compound  space group  system  theory  remark  result  experimental value
Ti₂MoGe₂  P4/mbm  -  r2SCAN  -  formation energy per atom -0.59 eV/atom  -
L12 MnNi3  Pm-3m  (111) surface  RPBE  -  RPBE adsorption energy of H -0.51 eV; RPBE adsorption energy of N -0.18 eV; ΔE_H* − ΔE_N* (RPBE) -0.33 eV  -
Ga₃Tc(NO₂)₄(NO₃)₁₆  I-4  (001) surface  r2SCAN+rVV10  perhaps lowered by a distortion  surface energy γ 0.23 J/m2  -
Tl2O3  R-3c  -  r2SCAN  -  compression modulus 130 GPa  Tl2O3 (cubic bixbyite-type, Ia-3): bulk modulus = 156 GPa (300 K, high-pressure angle-dispersive powder XRD)
Cu2HfIn  Fm-3m  -  r2SCAN  -  formation energy per atom -0.21 eV/atom  -
Cu2GeTe3  Imm2  (100) surface  r2SCAN+rVV10  -  vacuum work function 5.00 eV  -
Ag₄HgGe₂S₇  Cc  -  an optimally tuned hybrid (PBE-based, with a spin-orbit correction)  -  theoretical Eg,dir − Eg,fund (OT hybrid functional) 0.05 eV  -
Cu₂NiMn₃O₈  P4₃32  -  r2SCAN  -  magnetic moment per atom 0.50 μ_B/atom  CuNi0.5Mn1.5O4 (alloy, spinel): saturation moment per atom = 0.45 μB (4.2 K)
Ag2CuPS4  I-4  -  an optimally tuned hybrid (PBE-based, with a spin-orbit correction)  -  theoretical Eg,dir − Eg,fund (OT hybrid functional) 0.18 eV  -
Y2Rh2In  P4/mbm  (301) surface  r2SCAN  -  surface energy γ 1.24 J/m2  -
K₄IrO₅  C2  -  r2SCAN  -  formation energy per atom -1.32 eV/atom  -
W₃₁Cd  Fm-3m  -  r2SCAN  -  formation energy per atom 0.08 eV/atom  -